Calculated properties

B₄PAsSb₂ [#25] by DFT (r2SCAN) => lattice constant a 3.501 Å, lattice constant b 3.504 Å, lattice constant c 9.970 Å, density 5.332 g/cm³, mean distance to the nearest neighbour 2.124 Å
ReO3-type WO₃, pressurized to 5 GPa by hybrid DFT (HSE06) => lattice constant a 3.767 Å, density 7.200 g/cm³, mean distance to the nearest neighbour 1.884 Å, shortest distance from W to its first shell of neighbours 1.884 Å, longest distance from W to its first shell of neighbours 1.884 Å, change in volume -1.781 % [measured: WO3 (P21/c) at ambient pressure: density 7.16 g/cm³ (specific gravity); WO3 (Pm-3m) at ambient pressure: a = 3.772 Å (powder)]
ordered Ge₀.₅Si₃.₅C [#160], biaxially strained by -1.5% in the (112̄0) plane by DFT (r2SCAN) => lattice constant a 3.541 Å, lattice constant c 43.81 Å, density 3.034 g/cm³, mean distance to the nearest neighbour 2.101 Å, shortest distance from Ge to its first shell of neighbours 1.977 Å, longest distance from Ge to its first shell of neighbours 2.152 Å
ZrMnPt₂ [#47], biaxially strained by +1% in the (001) plane by DFT (PBEsol) (remark: not the ground state) => lattice constant a 3.882 Å, lattice constant b 4.003 Å, lattice constant c 4.012 Å, density 14.28 g/cm³, mean distance to the nearest neighbour 2.788 Å, shortest distance from Zr to its first shell of neighbours 2.788 Å
ordered Ti₀.₂₅Zr₀.₇₅SSe [#156], uniaxial strain ε = +0.5% along [11̄00] by HSE06+D3 => lattice constant a 7.340 Å, lattice constant c 6.106 Å, density 4.476 g/cm³, mean distance to the nearest neighbour 2.529 Å, shortest distance from S to its first shell of neighbours 2.452 Å, longest distance from S to its first shell of neighbours 2.544 Å
Nb₆MoRu [#139] by DFT (r2SCAN) => lattice constant a 4.567 Å, lattice constant c 13.06 Å, density 9.199 g/cm³, mean distance to the nearest neighbour 2.790 Å, shortest distance from Mo to its first shell of neighbours 2.779 Å, longest distance from Mo to its first shell of neighbours 2.779 Å
Ti₅Pt₄NiGe₅ [#160], pressurized to 3 GPa by DFT (r2SCAN) => lattice constant a 4.140 Å, lattice constant c 50.76 Å, density 9.531 g/cm³, mean distance to the nearest neighbour 2.509 Å, shortest distance from Ni to its first shell of neighbours 2.391 Å, longest distance from Ni to its first shell of neighbours 2.504 Å
Mg4MnCd3S4Te4 [Cm], +1.5% uniaxial strain along [010] by DFT (r2SCAN) => lattice constant a 13.98 Å, lattice constant b 8.829 Å, lattice constant c 10.16 Å, density 4.108 g/cm³, mean distance to the nearest neighbour 2.560 Å, shortest distance from Mg to its first shell of neighbours 2.439 Å
CrPTe₃ [#12] by rev-vdW-DF2 => lattice constant a 6.862 Å, lattice constant b 11.73 Å, lattice constant c 7.084 Å, density 5.736 g/cm³, mean distance to the nearest neighbour 2.570 Å, β of the conventional cell 108.9 °
Ti₂Co₃Al₃ [#99] by DFT (r2SCAN) => lattice constant a 3.769 Å, lattice constant c 7.396 Å, density 5.588 g/cm³, mean distance to the nearest neighbour 2.511 Å
RhCu₄Al₅ [#12], biaxially strained by +3% in the (010) plane by DFT (r2SCAN) => lattice constant a 12.45 Å, lattice constant b 3.955 Å, lattice constant c 6.997 Å, density 5.643 g/cm³, mean distance to the nearest neighbour 2.500 Å, shortest distance from Cu to its first shell of neighbours 2.466 Å
MgBe2S3 [Cc] by hybrid DFT (HSE06) => lattice constant a 6.243 Å, lattice constant b 10.95 Å, lattice constant c 6.181 Å, density 2.293 g/cm³, mean distance to the nearest neighbour 2.153 Å, β of the conventional cell 108.3 °
Fe₆Co₂Pt₃Ni [#38], biaxially strained by +1.5% in the (100) plane by DFT (PBEsol) => lattice constant a 3.477 Å, lattice constant b 5.325 Å, lattice constant c 15.89 Å, density 12.38 g/cm³, mean distance to the nearest neighbour 2.499 Å, shortest distance from Fe to its first shell of neighbours 2.421 Å
layered LiNbO₂, uniaxial strain ε = -3% along [11̄00] by hybrid DFT (HSE06) => lattice constant a 2.831 Å, lattice constant c 10.45 Å, density 5.924 g/cm³, mean distance to the nearest neighbour 2.064 Å, shortest distance from Nb to its first shell of neighbours 2.091 Å, longest distance from Nb to its first shell of neighbours 2.124 Å [measured: unstrained LiNbO2 (hexagonal, P63/mmc): a = 2.906, c = 10.447 Å (X-ray powder diffraction)]
ordered Ga₀.₅Al₀.₅Te₀.₃₇₅Se₀.₁₂₅S₀.₅ [#156], uniaxial strain ε = -4.5% along [112̄0] by HSE06+D3 => lattice constant a 7.557 Å, lattice constant c 8.396 Å, density 4.025 g/cm³, mean distance to the nearest neighbour 2.411 Å, shortest distance from Te to its first shell of neighbours 2.575 Å, longest distance from Te to its first shell of neighbours 2.606 Å
ordered In₀.₁₂₅Ga₀.₃₇₅Al₀.₅As [#5] by hybrid DFT (HSE06) => lattice constant a 11.45 Å, lattice constant b 11.46 Å, lattice constant c 8.101 Å, density 4.549 g/cm³, mean distance to the nearest neighbour 2.467 Å, β of the conventional cell 134.9 °
ordered Cs₀.₅Rb₀.₅Li₂As [#25] by DFT (PBEsol) => lattice constant a 4.458 Å, lattice constant b 6.917 Å, lattice constant c 6.575 Å, density 3.243 g/cm³, mean distance to the nearest neighbour 2.818 Å
RuIr₈ [#139] by DFT (r2SCAN) => lattice constant a 8.156 Å, lattice constant c 3.844 Å, density 21.28 g/cm³, mean distance to the nearest neighbour 2.698 Å
Ir₅CoNi₂ [#139] by DFT (PBEsol) => lattice constant a 5.285 Å, lattice constant c 7.384 Å, density 18.31 g/cm³, mean distance to the nearest neighbour 2.627 Å
Ge₃Te₄ [#166], pressurized to 1 GPa by r²SCAN+rVV10 => lattice constant a 3.979 Å, lattice constant c 40.98 Å, density 6.458 g/cm³, mean distance to the nearest neighbour 2.810 Å, shortest distance from Ge to its first shell of neighbours 2.764 Å, longest distance from Ge to its first shell of neighbours 3.049 Å
TiPtTe₄ [#10] by r²SCAN+D3(BJ) => lattice constant a 6.048 Å, lattice constant b 3.944 Å, lattice constant c 6.748 Å, density 7.772 g/cm³, mean distance to the nearest neighbour 2.719 Å, β of the conventional cell 90.49 °
Na₂CrO₄ [#148], biaxially strained by +1% in the (0001) plane by DFT (r2SCAN) => lattice constant a 14.93 Å, lattice constant c 9.884 Å, density 2.536 g/cm³, mean distance to the nearest neighbour 1.827 Å, shortest distance from O to its first shell of neighbours 1.638 Å, longest distance from O to its first shell of neighbours 1.650 Å [measured: unstrained Na2CrO4 (orthorhombic, Cmcm): density 2.723 g/cm³ (298 K)]
LaMoO₄ [#88] by DFT (r2SCAN) => lattice constant a 5.411 Å, lattice constant c 11.64 Å, density 5.822 g/cm³, mean distance to the nearest neighbour 1.949 Å
As₂SO₂ [#5], biaxially strained by +1.5% in the (001) plane by HSE06+D3 => lattice constant a 10.15 Å, lattice constant b 4.531 Å, lattice constant c 5.050 Å, density 3.410 g/cm³, mean distance to the nearest neighbour 1.890 Å, shortest distance from O to its first shell of neighbours 1.795 Å
Sr2Mg2AgAu3Zn2 [C2] by DFT (r2SCAN) => lattice constant a 6.030 Å, lattice constant b 12.31 Å, lattice constant c 6.044 Å, density 7.813 g/cm³, mean distance to the nearest neighbour 2.761 Å, β of the conventional cell 93.92 °
Lu₂S₃ [#62], uniaxial strain ε = +1% along [001] by DFT (r2SCAN) => lattice constant a 10.37 Å, lattice constant b 3.765 Å, lattice constant c 10.49 Å, density 7.235 g/cm³, mean distance to the nearest neighbour 2.715 Å, shortest distance from S to its first shell of neighbours 2.689 Å [measured: unstrained Lu2S3 (rhombohedral, R-3c): density 6.26 g/cm³ (298 K)]
SnTeS₄ [#10] by r²SCAN+D3(BJ) => lattice constant a 5.933 Å, lattice constant b 3.720 Å, lattice constant c 6.472 Å, density 4.355 g/cm³, mean distance to the nearest neighbour 2.595 Å, β of the conventional cell 90.04 °
ordered Cs₀.₄Na₀.₂Li₀.₄Br [#1], uniaxial strain ε = -1.5% along [100] by DFT (PBEsol) => lattice constant a 4.394 Å, lattice constant b 8.120 Å, lattice constant c 10.09 Å, density 3.601 g/cm³, mean distance to the nearest neighbour 2.818 Å, shortest distance from Cs to its first shell of neighbours 3.497 Å
C₁₆H₄Br₄N₄ [#2] by HSE06+D3 => lattice constant a 6.085 Å, lattice constant b 6.069 Å, lattice constant c 11.33 Å, density 2.385 g/cm³, mean distance to the nearest neighbour 1.338 Å, shortest distance from Br to its first shell of neighbours 1.872 Å
Ga₄Al₂N₅P [#8] by DFT (r2SCAN) => lattice constant a 12.14 Å, lattice constant b 3.272 Å, lattice constant c 7.770 Å, density 4.834 g/cm³, mean distance to the nearest neighbour 1.961 Å, β of the conventional cell 105.1 °
Li₂HgSnS₂Te₂ [#5] by hybrid DFT (HSE06) => lattice constant a 8.611 Å, lattice constant b 11.84 Å, lattice constant c 6.000 Å, density 4.913 g/cm³, mean distance to the nearest neighbour 2.546 Å, β of the conventional cell 133.9 °
Ti₂BiSb₃ [#42] by DFT (r2SCAN) => lattice constant a 5.838 Å, lattice constant b 9.643 Å, lattice constant c 9.528 Å, density 8.297 g/cm³, mean distance to the nearest neighbour 2.929 Å